trigonal SrIr2O6 (space group #162) was studied in vdW-DF2, where its net magnetization equals 0.2 μ_B/atom.
Within PET-OMAD-S (machine-learned potential), otavite (cadmium carbonate) (space group #167) (remark: without LO-TO splitting) is found to have a highest optical phonon frequency at Γ of 1378 cm-1. As measured, it has a highest zone-centre phonon of 1393 cm⁻¹ (powder, Raman at ambient conditions).
Within rVV10, orthorhombic tin dioxide (SnO2) (space group #72) (at 6 GPa) is found to have an average volume per atom of 13 Å³ per atom. In the lab, SnO2 (P42/mnm) at ambient pressure shows a volume of 11.92 Å³/atom (diffraction).
rhombohedral Hf2CSn (space group #160) was studied in HSE, where its density of states within about 0.2 eV of the Fermi energy equals 0.278 states/eV per atom and its average Fermi velocity equals 7.955 10⁵ m/s.
monoclinic Sn4PbGeSi2 (space group #8) ((001) biaxial strain, ε∥ = +3%, ε⊥ = 0) was studied in HSE, where its calculated bandgap energy equals 0.0 eV.
tetragonal Fe5NiGa2 (space group #139) was studied in r2SCAN+rVV10, where its calculated bandgap energy equals 0.0 eV.
Within HSE, monoclinic KPS (space group #11) is found to have a me* of 0.40 m_e.
rhombohedral CuGeSbTe (space group #160) (+3.6% [0001]/[11-20] shear strain) was studied in PET-OMAD-S (machine-learned potential) (remark: without LO-TO splitting), where its highest optical phonon frequency at Γ equals 230 cm-1.
Rb2CdCl2Br2 (space group I4/mmm) was studied in PET-OMat-S+D3(BJ) (machine-learned potential) (remark: without LO-TO splitting), where its highest optical phonon frequency at Γ equals 240 cm-1.
Ga3Al3N2Sb4 (space group P3m1) was studied in PET-MAD-S 1.6 (machine-learned potential), where its E_form equals 0.1 eV per atom.
Within r²SCAN, trigonal TiSiC2 (space group #156) (uniaxial strain ε = -2% along [0001]) is found to have an average volume per atom of 12 Å³ per atom.
Within GGA-PBEsol, rhombohedral Mg2Pb2SnS5 (space group #160) (at 4 GPa) (remark: without LO-TO splitting) is found to have a highest optical phonon frequency at Γ of 332 cm-1.
tetragonal ordered LiAl0.5Ga0.5Se2 (space group #82) was studied in GGA-PBEsol, where its average volume per atom equals 23 Å³ per atom.
La2Cr2O3Te2 (space group I4/mmm) was studied in r2SCAN+SOC (remark: not the ground state), where its net magnetization equals 0.9 μ_B/atom.
ZrTiAs (space group I4/mmm) (at 5 GPa) was studied in LDA, where its calculated bandgap energy equals 0.0 eV.
Within GGA-PBEsol, rhombohedral ordered In0.5Al2.5N2P (space group #146) is found to have a calculated bandgap energy of 1.3 eV.
Within GGA-PBEsol, YNi2GeP (space group I4mm) is found to have a lowest Γ-point phonon frequency excluding acoustic modes (imaginary reported as negative) of 116.8 cm-1.
IrAl3 (space group P2/c) was studied in HSE, where its calculated bandgap energy equals 0.0 eV.
Within r2SCAN+D3(BJ), CsNa2LaI6 (space group R3) (remark: doubtful) is found to have a reciprocal of the direction-averaged inverse hole effective mass of 1.856 m_e.
trigonal Al3P2Sb (space group #156) (uniaxial strain ε = -2.4% along [11-20]) was studied in mBEEF, where its energy relative to the unstrained structure equals 5.195 meV per atom and its stress along the uniaxial loading direction (positive for tension) equals -2.997 GPa.
tetragonal MgLi2SbS4 (space group #121) was studied in HSE, where its calculated bandgap energy equals 0.0 eV.
tetragonal ZrNbSn (space group #139) ((110) biaxial strain, ε∥ = +3%, ε⊥ = 0) was studied in WC, where its density of states within about 0.2 eV of the Fermi energy equals 0.631 states/eV per atom.
monoclinic ordered Ti2In0.5Ga0.5 (space group #12) was studied in MACE-MPA-0 (machine-learned potential), where its incompressibility equals 117 GPa.
Within GGA-PBEsol, orthorhombic ScMnNiRh (space group #47) is found to have a net magnetization of 1.1 μ_B/atom.
Within r²SCAN, LuCoH6 (space group R-3m) (+1.5% biaxial strain in the (0001) plane) is found to have a static dielectric constant of 55.
Within HSE, tetragonal CaNiAlSi2 (space group #119) (constrained to the CaPdAlSi2 lattice) is found to have a lowest Γ-point phonon frequency excluding acoustic modes (imaginary reported as negative) of 81.30 cm-1.
rhombohedral MgCu2WO6 (space group #146) was studied in PET-OMat-S (machine-learned potential), where its average volume per atom equals 11 Å³ per atom.
Within r²SCAN, tetragonal Ti2N2S (space group #139) (remark: doubtful) is found to have a me* of 0.25 m_e.
Within HSE, cubic TiIrCoAl (space group #216) (at 4 GPa) is found to have a calculated bandgap energy of 0.0 eV.
rhombohedral Sr2SBr2 (space group #166) was studied in PET-OMAD-S+D3(BJ) (machine-learned potential) (remark: without LO-TO splitting), where its highest optical phonon frequency at Γ equals 231 cm-1.
tetragonal In2SbSe (space group #123) (constrained to the In2SbTe lattice) was studied in HSE, where its calculated bandgap energy equals 0.0 eV.
Within GGA-PBEsol, orthorhombic YBi3O4Se2 (space group #38) is found to have a static dielectric constant of 71.